First-principles data

According to PW91, AlInO3 [Cm, #8] (remark: doubtful) has a hole effective mass (harmonic mean over directions) of 2.731 mₑ.
According to PBE+D3(BJ), Hg6Si2O7 [C2/m, #12] has a shortest Si–X distance (X in the first shell) of 1.629 Å and a longest Si bond length in the first coordination shell of 1.659 Å.
At the PET-MAD-S 1.6 (machine-learned potential) level, SnPbCsF5 [Fmmm, #69] shows a frequency of the lowest Γ-point optical mode (negative values denote imaginary frequencies) of -151.8 cm^-1.
At the PBEsol level, ordered In0.5Ga0.25Al0.25As [Pmm2, #25] (-1.6% biaxial strain in the (100) plane) shows an elastic strain energy of 5.424 meV per atom and a mean in-plane stress σ∥ (positive = tensile) of -2.055 GPa.
At the revPBE level, an ultrathin sheet of GeBiSbTe4 (remark: doubtful) shows a valence band maximum below the vacuum level of 5.2 eV.
According to EAM (force field), PtPdAu2 [P2/m] (+0.75% uniaxial strain along [100]) has a volume per atom of 16 Å³/atom.
According to PBE, lithium strontium hexafluoroaluminate (LiSAF) has an effective mass of electrons of 0.57 mₑ.
At the PBEsol level, chromium(III) nitride [I4/mmm, #139] (+1.2% shear strain between [100] and [001]) shows an avg. NN distance rNN of 2.031 Å, a shortest N–X distance (X in the first shell) of 2.031 Å and a longest N bond length in the first coordination shell of 2.039 Å.
According to MS2, Ta3W4Ag [Pm] (at 15 GPa) has a DOS near EF (about ±0.2 eV) of 0.669 states/eV per atom.
According to GW (G0W0 from PBEsol), Sc2Ge2Se5 [P-3m1] has a calculated E_gap of 1.1 eV.
At the r²SCAN level, ZnCdMg4O6 [P2/m, #10] (at 4 GPa) shows a calculated E_gap of 3.3 eV.
At the HSE06@PBE level, Al4PbCaTe8 [P422, #89] shows a calculated smallest valence-to-conduction band gap at the same k-point of 2.183 eV.
According to HSE06@PBE, AlGaInP3 [P3m1, #156] (+3% shear strain between [0001] and [11-20]) has a calculated E_gap of 1.7 eV.
At the PBE level, HfZr3S8 [Amm2] shows a hole effective mass (harmonic mean over directions) of 0.385 mₑ.
At the PBE level, ordered Cd0.5Mg0.5Te [P3m1, #156] (-0.8% biaxial strain in the (0001) plane) shows a calculated smallest valence-to-conduction band gap at the same k-point of 1.403 eV.
At the PBEsol level, ordered Cd0.5Mg0.5Pt2 [P-6, #174] shows a DOS near EF (about ±0.2 eV) of 0.462 states/eV per atom.
At the PBE level, Mg2Sn3O8 [P63mc] shows a calculated E_gap of 2.0 eV.
At the PET-OMat-S (machine-learned potential) level, pyrophanite (manganese metatitanate) shows a volume per atom of 11 Å³/atom. Measurements on it find a volume of 10.89 Å³/atom (diffraction).
According to PBE, tetragonal CaTiO3 [I4/mcm] (+2% biaxial strain in the (001) plane, other dimensions held) has an elastic strain energy of 9.831 meV per atom and a mean in-plane stress σ∥ (positive = tensile) of 6.716 GPa.
At the HSE06@PBE level, tetragonal tungstia [P4/ncc, #130] shows a calculated smallest valence-to-conduction band gap at the same k-point of 2.374 eV. Experiment gives WO3 (P21/c) a smallest direct gap of 3.5 eV (direct optical gap, photoelectrochemical).
According to PBE, Li2TaNbO6 [R3] (+2.25% biaxial strain in the (11-20) plane) has a hole effective mass (harmonic mean over directions) of 1.914 mₑ.
According to GFN1-xTB (tight binding), ordered Ge0.5Si0.5C [R3m, #160] (+1% biaxial strain in the (11-20) plane) has a volume per atom of 12 Å³/atom.
According to EAM (force field), B2 AuMg [Pm-3m, #221] (-1.5% biaxial strain in the (111) plane) has an elastic strain energy of 5.770 meV per atom and a mean in-plane stress σ∥ (positive = tensile) of -3.300 GPa.
At the PW91 level, Ni5CoPdMn [Pmm2, #25] shows a heat of formation of 0.0 eV/atom.
According to PBE, MnP-type platinum monogermanide [Pnma, #62] has a longest Pt bond length in the first coordination shell of 3.033 Å.
According to PBE, vacancy-ordered double perovskite K2PtBr6 [Fm-3m] (on the lattice of K2PtCl6) (remark: doubtful) has an orientationally averaged electronic relative permittivity εr,∞ of 4.945.
According to PET-MAD-S 1.6 (machine-learned potential), HgSiN2 [P3m1] (at 10 GPa) has a volume per atom of 12 Å³/atom.
At the PBEsol level, Nb3Al3N8 [Pm, #6] shows an effective mass of electrons of 1.06 mₑ.
At the vdW-DF level, ordered Cd0.5Zn0.5S0.5Se0.5 [P3m1, #156] shows a heat of formation of -0.8 eV/atom.
At the PBE level, zinc metatitanate [C2/m, #12] shows an effective mass of electrons of 1.45 mₑ.
At the r²SCAN+SOC level, ordered Sn0.1Si0.4Ge0.5 [I-4m2, #119] (remark: doubtful: it includes the strain energy of another functional's geometry) shows a heat of formation of 0.1 eV/atom.
At the PBEsol level, ZrBa2GeO6 [Amm2, #38] shows a density ρ of 6.553 g/cm³, an avg. NN distance rNN of 2.088 Å, a unit-cell edge length a of 7.831 Å, a b-axis lattice constant of 5.868 Å, a unit-cell edge length c of 5.894 Å and an average distance from the Ba site to its 5 nearest neighbors of 2.794 Å.